Computed values

Q: What does PBEsol give for Fe3TlTe3 (P63/m, #176)?
A: The mean atomic volume is 21.7 Å³/atom.
In the lab, it shows a volume of 22.84 Å³/atom (diffraction).

Q: What does rigid-ion Morse (force field) give for BaCaZr2O6 (P4/mmm, #123) (P = 3 GPa)?
A: The mean atomic volume is 14.2 Å³/atom.

Q: What does PBE give for gray antimony (Sb)?
A: The mean atomic volume is 31.8 Å³/atom.
In the lab, it shows a volume of 29.96 Å³/atom (4 K, diffraction).

Task: estimate the PET-OMat-S (machine-learned potential) result for LiMnVF6 (P42nm, #102) ((110) plane strained biaxially by -1.5%).
Answer: mean atomic volume 12.0 Å³/atom
In experiments on unstrained LiMnVF6 (P42nm), the volume is 11.72 Å³/atom (293 K, diffraction).

Q: What does r2SCAN give for YSc2GaN4 (R-3m)?
A: The mean atomic volume is 11.7 Å³/atom.

Q: What does PBEsol give for AlB3N2P2 (R3m, #160) (P = 6 GPa)?
A: The mean atomic volume is 9.7 Å³/atom.

Q: What does rev-vdW-DF2 give for GaAlNSb (R3m, #160)?
A: The mean atomic volume is 18.6 Å³/atom.

Q: What does LDA give for GeSb4Se4 (P-3m1, #164)?
A: The mean atomic volume is 25.6 Å³/atom.

Task: estimate the PET-OMat-S+D3(BJ) (machine-learned potential) result for MgZn3O4 (Cc).
Answer: mean atomic volume 12.1 Å³/atom

Q: What does GFN1-xTB (tight binding) give for In6As3SbP2 (P31m, #157) (-3% [0001] uniaxial strain)?
A: The mean atomic volume is 28.0 Å³/atom.

Q: What does PET-OMat-S (machine-learned potential) give for Al3B5N8 (C2, #5)?
A: The mean atomic volume is 9.0 Å³/atom.

Task: estimate the PBE result for CdZn3Te4 (Cm, #8) (P = 12 GPa).
Answer: mean atomic volume 24.5 Å³/atom

Task: estimate the GFN1-xTB (tight binding) result for 21R-SiC (R3m, #160) ((11-20) plane strained biaxially by +0.5%).
Answer: mean atomic volume 11.4 Å³/atom
Experimentally, unstrained SiC (P3m1) has a volume of 10.34 Å³/atom (diffraction).

Task: estimate the PBE+U result for cubic perovskite CsMgF3.
Answer: mean atomic volume 15.3 Å³/atom

Task: estimate the Stillinger-Weber (force field) result for Hg3S2Se (R3, #146).
Answer: mean atomic volume 26.1 Å³/atom

Task: estimate the PBE result for L10 NiFe (P = 10 GPa).
Answer: mean atomic volume 10.8 Å³/atom
Experimentally, NiFe (P4/mmm) at ambient pressure has a volume of 11.49 Å³/atom (diffraction).

Q: What does PET-OMat-S (machine-learned potential) give for TiBrCl (P4/nmm, #129)?
A: The mean atomic volume is 22.8 Å³/atom.

Q: What does PET-OMat-S (machine-learned potential) give for ZrSi (Cmmm)?
A: The mean atomic volume is 18.2 Å³/atom.
When ZrSi (Cmcm) is measured, the volume is 17.49 Å³/atom (diffraction).

Task: estimate the PBE+D3(BJ) result for WS2 (P63/mmc, #194).
Answer: mean atomic volume 17.4 Å³/atom
Measurements on it find a volume of 17.68 Å³/atom (diffraction).

Task: estimate the PBEsol result for InLi7O4 (C2/m, #12).
Answer: mean atomic volume 12.6 Å³/atom

Task: estimate the MACE-MPA-0 (machine-learned potential) result for HfV (P-6m2, #187).
Answer: mean atomic volume 18.0 Å³/atom

Q: What does PBE+D3(BJ) give for Hf3S3Te2Se (P31m, #157) (-2% [11-20] uniaxial strain)?
A: The mean atomic volume is 24.3 Å³/atom.

Q: What does PET-OMAD-S (machine-learned potential) give for AlTaO4 (Cmmm) (-1% biaxial strain in the (100) plane)?
A: The mean atomic volume is 10.1 Å³/atom.
Measurements on unstrained AlTaO4 (C2/m) find a volume of 11.73 Å³/atom (diffraction).

Q: What does rSCAN give for hexagonal CrSi2 (P = 4.5 GPa)?
A: The mean atomic volume is 11.4 Å³/atom.
In the lab, CrSi2 (P6422) at ambient pressure shows a volume of 12.02 Å³/atom (diffraction).